First-principles data

Crystal	Space group	System	Theory	Remark	Result	measured
scheelite-type PWO	No. 88	(001) face, 6.0 Å film	MS2	-	calculated band gap E_g 2.69 eV	bulk PbWO4 (I41/a): optical gap = 3.8 eV (Urbach fit of room-temperature absorption edge)
alpha-quartz BeF2	P3121	(0001) surface, 8.7 Å film	LDA	doubtful: it includes the strain energy of another functional's geometry	γ_surf 1.05 J/m^2	-
Ca2OsH6	Fm-3m	-	PBE	-	atomic volume 10.6 Å3/atom	-
rhombohedral Sn2CGe	No. 160	substitutional P on the Ge site, 14.3% P	r2SCAN	-	DOS within ~0.4 eV of E_F 0.173 states/eV per atom	-
Ag (silver)	-	substitutional Li impurity, 6.25% Li	PBEsol	-	DOS within ~0.4 eV of E_F 0.250 states/eV per atom	-
tetragonal CrRuCuIn intermetallic	No. 99	(110) face, 6.8 Å film	PBEsol	not the ground state; doubtful	total magnetic moment per atom 0.62 μB/atom	-
Ni (nickel)	-	(110) face, 8.6 Å film	PBEsol	-	DOS within ~0.2 eV of E_F 1.816 states/eV per atom; spin polarization P close to the Fermi level -80.34 %; highest spin moment of any atom 0.779 Bohr magnetons	-
orthorhombic molybdenum iron phosphide MoFeP	No. 62	(100) face, 8.8 Å film	PBEsol	doubtful	electron work function 4.88 eV	-
hexagonal Li5Mg intermetallic	No. 189	(10-10) face, 18.3 Å film	PBE	-	calculated band gap E_g 0.00 eV	-
Si (silicon)	-	-	r2SCAN	-	incompressibility 97 GPa	bulk modulus = 99 GPa (experimental reference value)
hexagonal MgBi intermetallic	No. 187	(11-20) face, 3.6 Å film	LDA	-	electron work function 3.80 eV	-
rhombohedral MgGeO3 (magnesium metagermanate)	No. 155	-	rigid-ion Morse (force field)	-	atomic volume 9.8 Å3/atom	MgGeO3 (C2/c): volume = 10.88 Å³/atom (293 K, diffraction)
monoclinic IrTe2 (iridium ditelluride)	No. 12	(010) face, 4.0 Å film	PBEsol	-	γ_surf 0.90 J/m^2	-
molybdenum rhenium sulfide MoReS4	-	neutral S vacancy (next to 2 Mo and 1 Re) in a sheet, 36-atom cell	PW91	-	DOS within ~0.4 eV of E_F 0.346 states/eV per atom	-
CaFCl	P63/mmc	(11-20) surface, 9.8 Å film	r2SCAN	-	calculated band gap E_g 5.74 eV	-
PtNiSi2	Pmn21	(100) surface, 3.5 Å film	PBE	-	electron work function 4.53 eV	-
4H-ZnS	P63mc	In substituting for Zn (site 2 of 2), 6.25% In	HSE06	-	calculated energy gap between occupied and unoccupied states 0.000 eV	-
rhombohedral barium aluminum titanium oxide BaAl2TiO6	No. 148	-	PBE	doubtful	unit-cell edge length c 18.99 Å	-
trigonal Pb3S2Se	No. 164	(11-20) face, 8.4 Å film	PBE	-	electron affinity (EA) 3.38 eV	-
cubic NaTl (sodium thallide)	No. 227	-	WC	-	DOS within ~0.2 eV of E_F 0.320 states/eV per atom; mean carrier speed at the Fermi energy 7.034 10⁵ m/s	-
orthorhombic cesium iron selenide CsFeSe2	No. 71	-	PBE	-	DOS within ~0.4 eV of E_F 0.548 states/eV per atom; highest spin moment of any atom 2.474 Bohr magnetons	-
triclinic TiHfTaNbO8	No. 2	-	PBE	-	average distance from Ta to its 6 nearest neighbors 2.016 Å	-
tetragonal ordered Hf0.5Zr0.5N	No. 123	(110) face, 4.6 Å film	PBE	-	electron work function 2.77 eV	-
HfTiN	Cmmm	-	PBE	-	cell length a 7.030 Å; b-axis lattice constant 7.561 Å; unit-cell edge length c 3.154 Å	-